Computed values

r2SCAN predicts that SnSi9 in Imm2 has a hole conductivity effective mass (directional harmonic mean) of 0.269 m₀, a polycrystalline shear modulus in the Voigt-Reuss-Hill approximation of 62.63 GPa, a Young's modulus E in the Hill approximation of 152.3 GPa, a νH of 0.216 and a hardness (Vickers, empirical estimate) of 9.456 GPa.
r2SCAN gives SrPtBi2 in Cmmm (remark: without LO-TO splitting) a highest optical phonon frequency at Γ of 150 cm-1.
r2SCAN gives LiLuOS in #129 (on the lattice of LiLaOS) a mean nearest-neighbour (NN) spacing of 2.389 angstrom and a mean Lu-site bond distance (CN = 4) of 2.249 angstrom.
OFR2 gives IrRhZnAl in #216 (-1.6% biaxial strain in the (110) plane) a calculated energy gap of 0.00 eV.
HISS gives Mg2Pb2SnS5 in #160 (-2.4% uniaxial strain along [0001]) a calculated energy gap of 1.08 eV.
Measurements on unstrained GaAs (F-43m) find a highest zone-centre phonon of 267.5 cm⁻¹ (zone-centre TO phonon). PET-OMat-S+D3(BJ) (machine-learned potential) gives zinc-blende GaAs in F-43m (+3.6% uniaxial strain along [111]) (remark: without LO-TO splitting) a highest optical phonon frequency at Γ of 259 cm-1.
HSE06 predicts that CsCl-type CoSi in Pm-3m (+4.5% shear strain between [001] and [110]) has a magnetization M of 0.48 μ_B/atom.
HSE06 predicts that Ru2Al7 in #162 (remark: doubtful: it includes the strain energy of another functional's geometry) has a ΔEf of -0.31 eV per atom.
r²SCAN+D4 predicts that calcium indate in #63 (remark: doubtful) has a hole conductivity effective mass (directional harmonic mean) of 1.304 m₀.
PBEsol+D3 predicts that Cu2CdSiS2Se2 in #42 (remark: without LO-TO splitting) has a highest optical phonon frequency at Γ of 482 cm-1.
Experiment gives unstrained Mg3N2 (anti-bixbyite, Ia-3) a band gap of 2.8 eV. HSE06 predicts that magnesium nitride in #194 (+3% biaxial strain in the (0001) plane) has a calculated minimum direct band gap of 2.366 eV.
LDA gives Ag2ScF5 in #71 (at 6 GPa) a calculated minimum direct band gap of 1.402 eV.
HSE06 predicts that Ta3Mo5 in #229 (on the lattice of V3Mo5) has a density of states within about 0.2 eV of the Fermi energy of 0.347 states/eV per atom.
r²SCAN-L gives YPd2ZnGa2 in #164 a density of states within about 0.2 eV of the Fermi energy of 0.424 states/eV per atom.
r2SCAN predicts that ordered Sc0.5Ga0.5N in #10 has a lattice parameter along the a axis of 5.324 angstrom, a b-axis length of 3.098 angstrom, a c-axis length of 7.590 angstrom, a crystallographic density Dx of 5.679 g cm⁻³, a mean nearest-neighbour (NN) spacing of 2.141 angstrom and a lattice parameter β (conventional cell) of 91.00 degrees.
HSE06 predicts that CaZn4 in #139 has a lowest q = 0 optical phonon frequency ν_opt (minus sign if imaginary) of 68.09 cm-1.
LDA gives Mn2FeGe in #216 (remark: doubtful) a density of states within about 0.2 eV of the Fermi energy of 0.516 states/eV per atom, an average Fermi velocity of 1.635 10⁵ m/s, a DOS spin polarization near EF of 77.15 % and a largest local magnetic moment (spin contribution) of 2.595 μ_B.
OFR2 gives ordered Mg0.25Cd0.5Zn0.25S in #156 a hole conductivity effective mass (directional harmonic mean) of 0.521 m₀.
rVV10 predicts that GaSF in R3m (at 2 GPa) has a lowest q = 0 optical phonon frequency ν_opt (minus sign if imaginary) of 109.5 cm-1.
MACE-MPA-0 (machine-learned potential) predicts that Al4GaP3Se3 in Pmm2 has a volume of 22.9 Å^3/atom.
In the lab, PdAu (alloy, Fm-3m) shows a resistivity of 23.53 μΩ cm (293 K, recommended value from a critical evaluation of measurements). PBEsol gives PdAu in P-3m1 a phonon-limited electrical resistivity ρc at 300 K of 9.075 μΩ cm, an electron-phonon coupling strength λ of 0.217 and an electronic mean free path at T = 300 K of 13.23 nm.
HSE06 predicts that Rh2CdIn3 in Fmmm (remark: without LO-TO splitting) has a highest optical phonon frequency at Γ of 232 cm-1.
PET-OMat-S (machine-learned potential) predicts that NiAlSn in F-43m has an isotropic aggregate VP of 4.862 km/s, a S-wave velocity of the polycrystalline material of 2.422 km/s and a θD^el of 311.6 K.
HSE06 predicts that Cs2TlInCl4 in #10 (on the lattice of Cs2TlInBr4) has a mean nearest-neighbour (NN) spacing of 3.476 angstrom and a mean Cl-site bond distance (CN = 6) of 3.521 angstrom.
PET-OMat-S (machine-learned potential) predicts that MgAg2SiTe4 in #82 has a lowest q = 0 optical phonon frequency ν_opt (minus sign if imaginary) of 28.67 cm-1, a Tr(κL)/3 at 300 K of 0.781 W m-1 K-1, a κph(300 K) perpendicular to the c axis of 0.791 W m-1 K-1, a κph ∥ c at 300 K of 0.761 W m-1 K-1 and a mean phonon thermal conductivity κph at 300 K, excluding phonon-isotope scattering of 0.788 W m-1 K-1.
HSE06 gives Pd2Mg3 in #164 (remark: without LO-TO splitting) a highest optical phonon frequency at Γ of 275 cm-1.
PET-OMAD-S (machine-learned potential) predicts that MgAgZn4Al6 in #12 has a θD^el of 316.6 K.
HSE06 predicts that Ca2HfOS3 in #71 has a calculated minimum direct band gap of 2.428 eV.
r2SCAN gives IrPd2Zn in #139 an ab-plane electron-phonon resistivity at 300 K of 31.65 μΩ cm, a phonon-limited electrical resistivity ρc at 300 K of 86.08 μΩ cm, an electron-phonon coupling strength λ of 0.582 and an electronic mean free path at T = 300 K of 3.937 nm.
HISS predicts that CdGeN2 in I-4m2 has a lowest q = 0 optical phonon frequency ν_opt (minus sign if imaginary) of 77.55 cm-1.
LDA predicts that CsK2Br3 in P-3m1 (remark: doubtful: it includes the strain energy of another functional's geometry) has a ΔEf of -1.97 eV per atom.
HSE06 predicts that Ga2Al4N3As3 in #8 (+1.6% uniaxial strain along [100], other dimensions held) (remark: doubtful: this method may have relaxed the cell to another structure than the given one) has a calculated energy gap of 0.53 eV.